monoclinic CoPdNi6Ge4Si4 (space group Cm) | PBE | average distance between Pd and its 10 nearest neighbours 2.619 angstrom | average distance between Co and its 10 nearest neighbours 2.551 angstrom
wurtzite ZnTe (11-20) surface, t_film = 6.5 Å | HSE06 | EA 3.2 eV; vs experimental value: ZnTe (cubic, F-43m): electron affinity 3.53 eV (298 K)
rhombohedral CdBe3SSe3 (space group R3m), I_{S}, substituted fraction x = 1/4 | r²SCANh | calculated largest Eg near the Fermi energy 3.307 eV | calculated E_gap (HOMO-LUMO) 0.000 eV
Ta2NbN3 (space group P3), W substituting for Nb (3-fold site), 1 in 6 | PBEsol | lattice constant a 5.184 angstrom | c lattice constant 5.782 angstrom | average distance from the dopant site to its 3 nearest neighbors 2.007 angstrom | volumetric strain based on volume per atom -0.230 %
monoclinic ordered Hf0.25Zr0.25Ti0.5Se2 (space group P2/m), 2D form, 2-layer stack | PBE+D3(BJ) | average nearest-neighbor distance 2.585 angstrom | out-of-plane distance between the outermost atoms 9.215 angstrom | average layer-to-layer distance 5.997 angstrom
L11 NiCu (10-10) surface, t_film = 5.0 Å | RPBE | magnetic moment 0.2 Bohr magnetons per atom
rhombohedral LaMnCoGe (space group R3m) | LDA | volume per atom 18 Å3/atom
monoclinic ordered Sn0.5Ge0.5SSe (space group Pm), 2D form, 2-layer stack | LDA (remark: doubtful) | E_vac − E_VBM 6.3 eV
orthorhombic CrI2 | r²SCAN+rVV10 | largest single-site spin moment (m_max) 3.837 Bohr magnetons; vs experimental value: ordered moment 2.95 μB (for Cr, 8 K, time-of-flight neutron powder diffraction)
B20 NiSi (space group P213), (001) surface, 4.5 Å film | LDA | calculated band-gap energy 0.0 eV; vs experimental value: bulk NiSi (Pnma): band gap 0 eV (metallic, no gap)
monoclinic AlBN2 (space group Cm) | GLLB-SC | calculated band-gap energy 4.6 eV
orthorhombic ordered Mg0.75Zn0.25O (space group Pmmm) | PBEsol | bulk modulus K 164 GPa
monoclinic ordered MoS0.25Te1.75 (space group Pm), 2D form, 1 ML | optB86b-vdW (remark: doubtful) | work function 4.5 eV
trigonal ordered Mg0.125Zn0.875O (space group P3m1), N_{O} (site 8 of 8), 12.5% N doping | PBE (remark: doubtful) | net spin magnetization integrated over the cell 0.236 Bohr magnetons | largest single-site spin moment (m_max) 0.062 Bohr magnetons
Hf2CN (space group P-3m1), (10-10) surface, 8.2 Å film | PBE | calculated band-gap energy 0.0 eV
Ge3Si7 (space group Cm), As substituting for Si (site 5 of 7), 1 in 21 | PBE (remark: doubtful: it includes the strain energy of another functional's geometry) | energy of substitution 0.6 eV
monoclinic ordered In0.25Ga0.75Se (space group Cm), 2D form, 2-layer stack | PBE+D3 (remark: doubtful) | E_vac − E_VBM 5.5 eV
rhombohedral W6Mo (11-20) surface (space group R-3), t_film = 6.0 Å | PW91 | calculated band-gap energy 0.0 eV
orthorhombic ordered NbW0.5Mo0.5Se4 (space group Pmm2), V_{Se}^{×} (next to 2 Mo and 1 Nb), 24-atom simulation cell | r²SCAN+D3(BJ) | mean density of states in a window of roughly ±0.4 eV centred on EF 0.398 states/eV per atom
RhCo (space group R-3m), (10-10) surface, 5.3 Å film | PBE | average nearest-neighbor distance 2.501 angstrom | z_max − z_min of the slab's atomic positions 4.502 angstrom | shortest interatomic contact 2.438 angstrom
monoclinic AlIn5P2As3Sb (space group Cm) | r2SCAN | calculated band-gap energy 0.2 eV
Hf2TaTiSi8 (space group Pm) | PET-MAD-S 1.6 (machine-learned potential) | volume per atom 15 Å3/atom
TiTa3O8 (space group P2/m) | PBEsol | formation enthalpy -2.8 eV per atom
rutile SnO2 | r2SCAN | lattice constant a 4.766 angstrom | c lattice constant 3.208 angstrom; vs experimental value: a = 4.737, c = 3.185 Å (tetragonal)